First-principles data

[B3LYP] rock-salt RbF [Fm-3m], on the r2SCAN structure: theoretical smallest direct band-gap energy Eg,dir = 8.01 eV [observed: band gap 10.3 eV]
[HSE06 with spin-orbit coupling] ZnSc2S4 [Fd-3m], on the r2SCAN structure: theoretical smallest direct band-gap energy Eg,dir = 1.53 eV [observed: band gap 2.07 eV (powder, diffuse reflectance)]
[PBE] Pb2NbO2(SeO3)2Cl [P21]: theoretical smallest direct band-gap energy Eg,dir = 2.53 eV
[HSE06+D3] YbVO4 [I41/amd]: theoretical smallest direct band-gap energy Eg,dir = 4.62 eV [observed: optical gap 3.79 eV (at an unstated temperature, by optical absorption, on a single crystal)]